Within HSE06 with spin-orbit coupling where it matters, at 300 K, ScGa3N4 (Cmcm) (carriers: holes) is found to have a HSE06 hole DOS mass of 3.39 m_e.
Within r²SCAN, a (015)-oriented MgBa2O3 surface (Immm, No. 71) is found to have a surface energy of 0.38 J/m2.
BaSiN2 (Cmce) was studied in HSE06, where its calculated energy gap equals 4.12 eV. Experiment gives BaSiN2 (Cmce) a band gap of 4.1 eV (powder, diffuse reflectance).
a (150)-oriented Al4Fe3N5 surface (C222, No. 21) was studied in r²SCAN, where its surface energy equals 2.15 J/m2.
Rb31GaB2F8Br24Cl6 (Cmm2, No. 35) was studied in HSE06, where its calculated energy gap equals 4.80 eV.
Within r²SCAN, Hf5RbN6 (R-3m, No. 166) is found to have a formation energy per atom of -1.70 eV atom⁻¹.
Within r²SCAN+U, Mg8AlV15O32 (R-3m) is found to have a largest local moment of 1.52 Bohr magnetons, a volume magnetization μ_0M of 0.00 T and an energy advantage of parallel spin alignment over the best alternative arrangement of -20 meV per magnetic atom.
As2O5 (Pnma, No. 62) was studied in a fit to the RPA's screening (on r²SCAN's bands), where its screening wave vector equals 1.40 Å⁻¹.
a (102)-oriented ZnBePo2 surface (I-42d, No. 122) was studied in r²SCAN, where its surface energy equals 0.28 J/m2.
Within HSE06, SnIn2CdN4 (I-42m, No. 121) is found to have a calculated energy gap of 0.53 eV.
Within r²SCAN+rVV10, Be3N2 (P63/mmc) is found to have a calculated E_g (direct) of 5.42 eV. In the lab, Be3N2 (Ia-3) shows a band gap of 3.8 eV (film, ellipsometry).
a (100)-oriented WCu2O4 surface (Cmc2_1, No. 36) was studied in the study of adsorption in HSE06 (starting from r²SCAN's structures), where its H2O adsorption energy (HSE06) equals -0.57 eV.
Mg3ZnS4 (Pmn21) was studied in HISS, where its HISS-predicted energy gap equals 4.82 eV and its calculated difference between the lowest direct and fundamental band gaps (E_dir − E_g) in HISS equals 0.00 eV.
The (110) surface of Lu5Ir4Ge10 (P4/mbm) was studied in r²SCAN, where its WF equals 3.64 eV.
CuLaSi (P6_3/mmc, No. 194) was studied in r²SCAN, where its modulus of elasticity in shear equals 48 GPa and its Young modulus equals 122 GPa.
a (100)-oriented NiHN3O9 surface (Cc, No. 9) was studied in r²SCAN+U+rVV10, where its surface energy equals 0.07 J/m2.
Within DD-RSH-CAM with spin-orbit coupling, Ga3InAs4 (P-43m, No. 215) is found to have an offset of the lowest direct gap above the band gap calculated with DD-RSH-CAM of 0.00 eV.
Within HSE06, AlCuSi2As4 (I-4, No. 82) is found to have a calculated E_g (direct) of 1.43 eV, a calculated band gap in the presence of spin-orbit coupling of 1.38 eV, a ρ_calc of 4.38 g/cc and an energy relative to competing phases of -11 meV/atom.
Within rev-vdW-DF2, WBSe3 (P-3m1) is found to have a ρ_calc of 7.58 g/cc and an energy relative to competing phases of 7 meV/atom.
La2BC (C2/m, No. 12) was studied in r²SCAN, where its compression modulus equals 39 GPa.
Zr8Si7Te9 (P-4m2, No. 115) was studied in r²SCAN+rVV10, where its ρ_calc equals 6.23 g/cc, its energy relative to competing phases equals 32 meV/atom, its cohesive energy per atom equals 5.24 eV atom⁻¹ and its total density of states (TDOS) at E_F equals 0.24 per eV per atom.
BiLiO3 (Pccn, No. 56) was studied in r²SCAN+rVV10, where its formation energy per atom equals -1.40 eV atom⁻¹.
kyanite-type Al2GeO5 (ion: O, by: vacancy, directions: 1) was studied in r²SCAN (on a learned potential's structures, which DFT didn't relax again where its forces were small, with any size correction from that potential's own relaxations) (remark: here with no correction for the supercell's size), where its O vacancy migration barrier along the lowest-energy path equals 2.02 eV.
NbTlO3 (P2_1/c, No. 14) was studied in r²SCAN+rVV10, where its V/N equals 15.0 Å3/atom.
Sn5Ga3Cu3Ir8Ta8 (R3m, No. 160) was studied in r²SCAN, where its calculated energy gap equals 0.75 eV.
Within r²SCAN, Fe2Sr2BaN4 (Pnnm, No. 58) is found to have a formation energy per atom of -0.67 eV atom⁻¹.
Within r²SCAN, Ga3SiCN3 (Pm, No. 6) is found to have a compression modulus of 205 GPa.
Mn4NiTe2 (I4/mcm) was studied in r²SCAN, where its V/N equals 19.4 Å3/atom.
Within r²SCANh, ReW7InSr23N32 (Cm, No. 8) is found to have a calculated energy gap of 2.44 eV.
Ti6TlB11 (P-6m2) was studied in r²SCAN, where its calculated energy gap equals 0.00 eV.
Within r²SCAN+rVV10, Se3S (C2) is found to have a ρ_calc of 4.25 g/cc, an energy relative to competing phases of 16 meV/atom and a cohesive energy per atom of 2.78 eV atom⁻¹.
Be5Hg2Mg3F20 (I4_1/a, No. 88) was studied in r²SCAN, where its compression modulus equals 98 GPa.